crystal & symmetry & case & theory & remark & highest phonon wavenumber at q = 0 (without LO–TO splitting) [cm^-1] & lab value \\
\hline
BeCdGe2As4 & I-4 & - & PBEsol & without LO-TO splitting & 481 & - \\
rhombohedral MnAuF$_{6}$ & R$\bar{3}$, #148 & - & PBEsol & without LO-TO splitting & 543 & - \\
tetragonal ordered RbNaSe$_{0.5}$Te$_{0.5}$ & P4mm, #99 & - & r2SCAN & without LO-TO splitting & 188 & - \\
rhombohedral CaGa$_{2}$As$_{2}$O$_{7}$ & R32, #155 & - & MACE-MPA-0 (machine-learned potential) & without LO-TO splitting & 879 & - \\
Nb5Cu & Cmmm & on the lattice of V5Cu & r2SCAN & without LO-TO splitting & 350 & - \\
hexagonal MgAgZn & P$\bar{6}$m2, #187 & - & r2SCAN & without LO-TO splitting & 203 & - \\
tetragonal CaLa$_{2}$InN & P4/mmm, #123 & - & PBEsol & without LO-TO splitting & 273 & - \\
3R delafossite YCuO$_{2}$ & - & - & r2SCAN & without LO-TO splitting & 679 & - \\
CdPb2HgS3Se & Pm & - & PBEsol & without LO-TO splitting & 294 & - \\
rhombohedral Y$_{6}$WO$_{12}$ & R$\bar{3}$, #148 & -2.4% uniaxial deformation along [0001] & PET-MAD-S 1.6 (machine-learned potential) & without LO-TO splitting & 803 & - \\
cubic Ba$_{2}$AlTaO$_{6}$ (barium aluminum tantalate) & Fm$\bar{3}$m, #225 & - & PBEsol & without LO-TO splitting & 782 & - \\
orthorhombic WSnO$_{4}$ & Pnna, #52 & ε$_{biax}$ = +1.5% in the (001) plane & PET-OMat-S (machine-learned potential) & without LO-TO splitting & 891 & unstrained WSnO4 (Pnna): highest zone-centre phonon = 778 cm⁻¹ (powder, micro-Raman spectroscopy) \\
Cs2HgFBr3 & Immm & - & r2SCAN & without LO-TO splitting & 230 & - \\
hexagonal SrAuP & P$\bar{6}$m2, #187 & - & r2SCAN & without LO-TO splitting & 218 & - \\
gamma-CuTi-type TiAg & - & - & r2SCAN & without LO-TO splitting & 301 & - \\
tetragonal ordered TaVW$_{0.5}$Mo$_{0.5}$ & P4mm, #99 & - & HSE06 & without LO-TO splitting & 295 & - \\
orthorhombic ZrTa$_{2}$C & Cmmm, #65 & ε$_{biax}$ = +2% in the (001) plane & HSE06 & without LO-TO splitting & 755 & - \\
rhombohedral ordered Mg$_{0.4}$Cd$_{0.6}$S$_{0.6}$Se$_{0.4}$ & R3m, #160 & - & PBEsol & without LO-TO splitting & 354 & - \\
rhombohedral Ta$_{2}$Fe$_{3}$Mn & R$\bar{3}$m, #166 & - & MACE-MPA-0 (machine-learned potential) & without LO-TO splitting & 327 & - \\
CaSc2Ru & P4/mmm & - & HSE06 & without LO-TO splitting & 302 & - \\
cubic YZrLi$_{2}$ & Fm$\bar{3}$m, #225 & - & HSE06 & without LO-TO splitting & 365 & - \\
tetragonal LaMnFeSi$_{2}$ & I$\bar{4}$m2, #119 & - & HSE06 & without LO-TO splitting & 348 & - \\
rhombohedral PbTi$_{2}$SnO$_{6}$ & R3m, #160 & - & MACE-MPA-0+D3(BJ) (machine-learned potential) & doubtful: the cells may differ in a second way, such as a distortion that only some of them made, so their differences needn't come from the stated change; without LO-TO splitting & 778 & - \\
HgCu4 & I4/m & -2% uniaxial strain along [110] & PBEsol & without LO-TO splitting & 207 & - \\